DFT results

[HSE] WMoPt2 (Pmmm): minimum optical phonon frequency ω_min at the Γ point (imaginary modes negative) = 98.24 1/cm
[r2SCAN+SOC] Mg4LaAl3 (P4/mmm): electronic density of states near the Fermi level (within about 0.2 eV) = 0.361 states/eV per atom
[HSE] Sn2Ge5Si (P3m1): calculated Eg = 0.0 eV
[GFN1-xTB (tight binding)] Nb7Au (P4/mmm): stiffness matrix element C44 = 63.35 GPa, ν (Hill average) = 0.348, isotropic aggregate VP = 4.122 km s⁻¹, transverse sound velocity vt of the polycrystalline aggregate = 1.991 km s⁻¹, Debye temperature derived from elastic moduli = 254.8 K
[r²SCAN] Zr2SiN (R-3m), on the lattice of Zr2AlN: average nearest-neighbor distance ⟨dNN⟩ = 2.455 Å, mean distance d_avg of the 12 nearest atoms from the Si site = 3.102 Å
[GGA-PBEsol] Nb2Pd (I4/mcm), -0.8% biaxial strain in the (001) plane: calculated Eg = 0.0 eV
[r2SCAN+D4] HOF (P212121), at 1 GPa: calculated Eg = 4.4 eV
[GGA-PBEsol] BaZnOTe (P63mc): K0 = 48 GPa
[r2SCAN+rVV10] ilmenite-type CaSnO3: volume = 13 Å3/atom [experiment: volume = 13.29 Å³/atom (diffraction)]
[TASK] In2GaAl3N6 (P31m): average electron effective mass = 0.23 m₀
[r²SCAN] CoVO3 (R-3): volume = 10 Å3/atom
[LDA] Y2Ru3Cu (R-3m): electronic density of states near the Fermi level (within about 0.2 eV) = 1.005 states/eV per atom
[HSE] 3R-AgGaO2: calculated Eg = 2.1 eV [experiment: band gap = 2.5 eV (3-layer polytype, powder, diffuse reflectance)]
[AM05] LaAlWO6 (P312) (remark: doubtful): hole effective mass (harmonic mean over directions) = 1.586 m₀
[r²SCAN] NiPdAu2In8 (I4/mmm): calculated Eg = 0.0 eV
[r²SCAN] SrMg2Sn2 (I4/mmm): formation energy = -0.3 eV atom⁻¹
[HISS+SOC] NbCuRhAl (P4mm): calculated Eg = 0.0 eV
[r²SCAN] LaRuNiP2 (I-4m2): ρ(300 K) = 140 μΩ·cm
[r²SCAN] Ta8Ge3C (P422): minimum optical phonon frequency ω_min at the Γ point (imaginary modes negative) = 65.64 1/cm
[HSEsol] KBeAs (P-6m2), same cell size and shape as KBeP: calculated smallest valence-to-conduction band gap at the same k-point = 1.640 eV
[HSE] B2 RuAl (Pm-3m), -4.5% uniaxial strain along [111], other dimensions held: electronic density of states near the Fermi level (within about 0.2 eV) = 0.598 states/eV per atom, average Fermi velocity = 6.944 10⁵ m/s, strain energy Es = 40.04 meV per atom, uniaxial stress (+ tensile, − compressive) = -22.97 GPa
[GGA-PBEsol] VMn3Ga2C2 (P3m1): electronic density of states near the Fermi level (within about 0.2 eV) = 0.581 states/eV per atom, spin polarization near EF = -12.11 %, Voigt–Reuss–Hill shear modulus = 111.1 GPa, isotropic Young's modulus in the Voigt–Reuss–Hill (VRH) scheme = 279.6 GPa, stiffness matrix element C11 = 325.9 GPa, stiffness matrix element C12 = 113.1 GPa
[rVV10] Cd2Zn3Te5 (I-4m2): volume = 32 Å3/atom
[LMBJ] YAlWS6 (P312): calculated smallest valence-to-conduction band gap at the same k-point = 0.509 eV